Computed values

Cs2BaZn2Se4 [C2/m]
functional: BEEF-vdW
volume: 35.0 Å3/atom

2H beta-GaSe, +1% uniaxial strain parallel to [11-20]
functional: MACE-MPA-0+D3(BJ) (machine-learned potential)
volume: 25.0 Å3/atom
experiment: unstrained GaSe (P63/mmc): volume 24.24 Å³/atom (diffraction)

Ba2FeIr4Ge3 [P-4m2]
functional: PET-OMat-S (machine-learned potential)
formation energy: -0.36 eV/atom

ZnWSe4 [P2/c, no. 13]
functional: DFT (PBEsol)
remark: without LO-TO splitting
ω_max(Γ): 267 cm-1